Task: estimate the DFT (r2SCAN) result for lanthanum tantalum oxynitride (LaTaON2) (space group Pna21, No. 33).
Answer: density ρ 9.08 g cm⁻³, energy relative to the most stable decomposition products 10 meV atom⁻¹ and cohesion energy 7.10 eV atom⁻¹

Q: What does DFT (r2SCAN) give for PbO2 (space group Pnma)?
A: The degree of elongation of the equilibrium particle shape is 1.31, the flatness of the crystal's equilibrium form is 1.24, the relative area of the most exposed facet family in the Wulff construction is 49 %, the surface energy weighted by Wulff facet area fractions is 0.62 J m⁻², the formation energy ΔE_f for a 5 nm crystallite is -0.829 eV atom⁻¹ and the ECS sphericity is 0.88.

Q: What does r²SCAN+U give for K4Sr4BiV3O16 (space group P1, No. 1)?
A: The net magnetic moment μ is 0.00 μB/atom.

Q: What does r²SCAN+rVV10 give for La2CoSi (space group R3m, No. 160)?
A: The formation energy is -0.41 eV atom⁻¹.

Q: What does hybrid DFT (HSE06) give for Sr2Bi3O6 (space group Amm2, No. 38)?
A: The formation energy is -1.76 eV atom⁻¹.

Q: What does DFT (r2SCAN) give for Ba2ZrSe2S2 (space group I4/mmm, No. 139)?
A: The density ρ is 4.58 g cm⁻³ and the cohesion energy is 5.02 eV atom⁻¹.

Q: What does r²SCAN+rVV10 give for the (1 0 0) facet of TiOF2·2H2O (space group P21, No. 4)?
A: The ionization potential (semilocal DFT) is 8.46 eV and the CBM depth below vacuum (semi-local functional) is 4.90 eV.

Q: What does learned potential, on a structure that it relaxed and DFT didn't give for the (0001) facet of Pt3Hg2Ga (space group P6/mmm, No. 191)?
A: The machine-learning force field (MLFF) adsorption energy ΔE_ads of O at a geometry relaxed only with the MLFF is 2.37 eV, the ML-potential ΔE_ads(OH) on the ML-relaxed, not DFT-relaxed, structure is 0.73 eV and the E_ads(O) − E_ads(OH) (ML potential energies and geometry, not DFT-relaxed) is 1.65 eV.

Task: estimate the DFT (PBEsol) result for the (10-17) facet of layered alpha-lithium aluminate.
Answer: specific surface energy 1.17 J m⁻²

Task: estimate the DFT (r2SCAN) result for Mn3O3(AsO4) (space group Cm, No. 8).
Answer: average volume per atom 11.9 Å³/atom

Task: estimate the DFT (r2SCAN) result for Sc3C2 (space group C2/m, No. 12).
Answer: average volume per atom 16.0 Å³/atom

Q: What does r²SCAN+U give for lanthanum chromate(V) (LaCrO4) (space group I41/a, No. 88)?
A: The net magnetic moment μ is 0.17 μB/atom.

Q: What does DFT (r2SCAN) give for Co15Ni2Pb (space group Cmcm) (remark: the magnetic order is undecided)?
A: The net magnetic moment μ is 1.59 μB/atom.

Q: What does DFT (r2SCAN) give for epsilon-dititanium nitride (space group P42/mnm, No. 136)?
A: The shear modulus is 123 GPa and the modulus of elasticity is 310 GPa.

Q: What does RPBE give for the (0 0 1) facet of Ni3Cu2 (space group I4/mmm, No. 139)?
A: The hydrogen adsorption energy calculated with the RPBE functional is 0.01 eV, the ΔE_OH* (RPBE) is 0.24 eV and the ΔE_H* − ΔE_OH* from RPBE is -0.24 eV.

Task: estimate the DFT (r2SCAN) result for Ac5Sb4F3 (space group P-1, No. 2).
Answer: bulk modulus B 53 GPa

Q: What does r²SCAN+D4 give for a neutral Se vacancy in Bi4GeSe7 (space group P-3m1, No. 164) (under selenium-rich conditions)?
A: The formation enthalpy is 1.81 eV.

Task: estimate the r²SCAN+rVV10 result for Ca2CuH5 (space group Ama2, No. 40).
Answer: density ρ 2.72 g cm⁻³, energy relative to the most stable decomposition products -3 meV atom⁻¹ and cohesion energy 3.06 eV atom⁻¹

Task: estimate the DFT (r2SCAN) result for Al3Mo8N16 (space group P2/m).
Answer: shear modulus 78 GPa and modulus of elasticity 207 GPa

Task: estimate the DFT (r2SCAN) result for Ag8In8AsTe7S7At (space group P1).
Answer: shear modulus 13 GPa and modulus of elasticity 37 GPa

Task: estimate the DFT (r2SCAN) result for CsNdTe2 (space group R-3m).
Answer: average volume per atom 42.1 Å³/atom
In the lab, CsNdTe2 (R-3m) shows a volume of 40.78 Å³/atom (diffraction).

Q: What does DFT (r2SCAN) give for sodium orthovanadate (Na3VO4) (space group Pmn21, No. 31)?
A: The density ρ is 2.60 g cm⁻³, the energy relative to the most stable decomposition products is -82 meV atom⁻¹ and the cohesion energy is 4.75 eV atom⁻¹.
In experiments on Na3VO4 (cubic), the density is 2.722 g/cm³.

Task: estimate the hybrid DFT (HSE06) result for BaWSe4 (space group Pnma, No. 62).
Answer: net magnetic moment μ 0.00 μB/atom

Q: What does DFT (r2SCAN) give for La4Sn2NF (space group Pmn21)?
A: The density ρ is 5.92 g cm⁻³, the energy relative to the most stable decomposition products is 111 meV atom⁻¹, the cohesion energy is 5.08 eV atom⁻¹ and the electronic DOS g(E_F) is 0.14 per eV per atom.